Experiment gives W0.5Mo0.5SeS (alloy, P63/mmc) an optical gap of 1.74 eV (nanostructure, UV-Vis absorbance).
Task: estimate the HSE06 hybrid DFT result for ordered W<sub>0.5</sub>Mo<sub>0.5</sub>SeS [P-6m2].
Answer: theoretical smallest direct gap 1.41 eV and theoretical electronic band gap E<sub>g</sub> with SOC included 1.18 eV

Q: What does r²SCAN+rVV10 give for Li<sub>2</sub>SnSe<sub>3</sub> [Cmc2<sub>1</sub>]?
A: The shear modulus is 11 GPa and the E is 30 GPa.

Q: What does r²SCAN+rVV10 give for CsScSeS [R3m]?
A: The bulk modulus B is 49 GPa.

Q: What does HSEsol give for LiGdHg<sub>7</sub>Cd<sub>7</sub>Te<sub>8</sub>Se<sub>8</sub> [P1]?
A: The ρ is 6.71 g cm⁻³ and the energy above the lowest-energy combination of other phases is 80 meV atom⁻¹.

Q: What does r²SCAN+rVV10 give for GaVI3 [Cmcm]?
A: The theoretical bandgap energy is 1.5 eV.

Task: estimate the r²SCAN+U+rVV10 result for NiW2O7 [P2/c].
Answer: ρ 7.95 g cm⁻³ and energy above the lowest-energy combination of other phases 70 meV atom⁻¹

Task: estimate the HSE06 hybrid DFT result for LiGdGeSiN<sub>4</sub> [I-4].
Answer: theoretical smallest direct gap 5.01 eV, ρ 5.79 g cm⁻³ and energy above the lowest-energy combination of other phases 40 meV atom⁻¹

Task: estimate the r2SCAN meta-GGA result for CoSeS [P2<sub>1</sub>3].
Answer: bulk modulus B 105 GPa